Task: estimate the HISS+SOC result for yttrium monocarbide (P-6m2).
Answer: average volume per atom 16.7 Å3/atom

Task: estimate the MACE-MPA-0 (machine-learned potential) result for YZr2Rh4Zn (R-3m).
Answer: average volume per atom 17.4 Å3/atom

Experimentally, unstrained Al4CO4 (Cmc21) has a volume of 12.46 Å³/atom (diffraction).
Q: What does MACE-MPA-0 (machine-learned potential) give for aluminum tetraoxycarbide (Cmc2_1) (under uniaxial strain of -1% in the [100] direction)?
A: The average volume per atom is 12.6 Å3/atom.

When LaFeO3 (Pnma) is measured, the volume is 12.14 Å³/atom (275 K, diffraction).
Task: estimate the MACE-MPA-0 (machine-learned potential) result for lanthanum ferrite (P4/mbm).
Answer: average volume per atom 12.5 Å3/atom

Task: estimate the DFT-r2SCAN result for Fe7Pd9 (I4/mmm) (biaxial ε_∥ = -0.5%, (110) plane) (remark: not the ground state).
Answer: average volume per atom 14.0 Å3/atom

Task: estimate the DFT-PBEsol result for Hf4SiC3 (P6_3/mmc).
Answer: average volume per atom 13.8 Å3/atom

Q: What does DFT-r2SCAN give for ScTi2As (Cmcm)?
A: The average volume per atom is 18.1 Å3/atom.

Task: estimate the TM result for dimanganese nitride (P6_3/mmc) (remark: doubtful: the cell isn't fully relaxed).
Answer: average volume per atom 8.7 Å3/atom

Q: What does OFR2 give for Pd2CuSn (P4/mmm)?
A: The average volume per atom is 15.1 Å3/atom.

Q: What does DFT-r2SCAN give for LiY2RuO6 (P2_1/c)?
A: The average volume per atom is 11.3 Å3/atom.

Q: What does DFT-PBEsol give for Sc2MnCdC (P4/mmm)?
A: The average volume per atom is 15.7 Å3/atom.

Q: What does rMS-RPBEl give for CoNiCu (P3m1)?
A: The average volume per atom is 11.0 Å3/atom.

Task: estimate the DFT-HSE06 result for silver lanthanum tungstate (I-4) (under uniaxial strain of +1% in the [110] direction).
Answer: average volume per atom 14.3 Å3/atom

Q: What does DFT-HSE06 give for Zr3Ir2RhGa3 (P-62m)?
A: The average volume per atom is 17.0 Å3/atom.

Task: estimate the DFT-PBEsol result for Sb4Ta2O11 (P-1).
Answer: average volume per atom 14.3 Å3/atom

Q: What does r2SCAN-L give for CuAg (Pmma)?
A: The average volume per atom is 14.8 Å3/atom.

Task: estimate the DFT-PBEsol result for MnNi2 (C2/m).
Answer: average volume per atom 11.0 Å3/atom

Q: What does PET-OMat-S (machine-learned potential) give for Mg3Zn2S2Te3 (Imm2)?
A: The average volume per atom is 27.9 Å3/atom.

Task: estimate the CHGNet 0.3.0 (machine-learned potential) result for V3GeN (Cmcm) (biaxial ε_∥ = +2.4%, (001) plane).
Answer: average volume per atom 12.2 Å3/atom

Task: estimate the DFT-r2SCAN result for SnInO4 (I-4m2).
Answer: average volume per atom 14.4 Å3/atom

Task: estimate the DFT-r2SCAN result for ordered Ga0.5Al0.5As0.5Sb0.5 (P3m1).
Answer: average volume per atom 26.1 Å3/atom

Q: What does DFT-PBEsol give for Ba4CuAgAu2O8 (I4/mmm)?
A: The average volume per atom is 17.2 Å3/atom.

Q: What does r2SCAN+rVV10 give for CSe2 (P63/mmc)?
A: The average volume per atom is 16.5 Å3/atom.

Task: estimate the DFT (LDA) result for antiperovskite FeCo3N.
Answer: average volume per atom 9.8 Å3/atom

Task: estimate the rVV10 result for TaSn2S6 (C2/m).
Answer: average volume per atom 23.0 Å3/atom

Task: estimate the DFT-r2SCAN result for LiSbSe2 (R-3m).
Answer: average volume per atom 23.1 Å3/atom

Task: estimate the SevenNet-l3i5+D3(BJ) (machine-learned potential) result for In4GaAlN6 (P3).
Answer: average volume per atom 14.0 Å3/atom

Q: What does DFT-r2SCAN give for ordered ZnS0.25Te0.75 (P-43m)?
A: The average volume per atom is 26.1 Å3/atom.

Q: What does DFT-PBEsol give for TiNbRu2Co2 (Imm2)?
A: The average volume per atom is 13.5 Å3/atom.

Task: estimate the PET-OMat-S (machine-learned potential) result for Mn4Pt2CuAg (C222) (biaxial ε_∥ = +3%, (001) plane).
Answer: average volume per atom 15.5 Å3/atom

Task: estimate the SevenNet-0 (machine-learned potential) result for Nb6WPd (I4/mmm).
Answer: average volume per atom 17.6 Å3/atom

Q: What does DFT-r2SCAN give for SiGe2P4 (P2_1/m)?
A: The average volume per atom is 22.8 Å3/atom.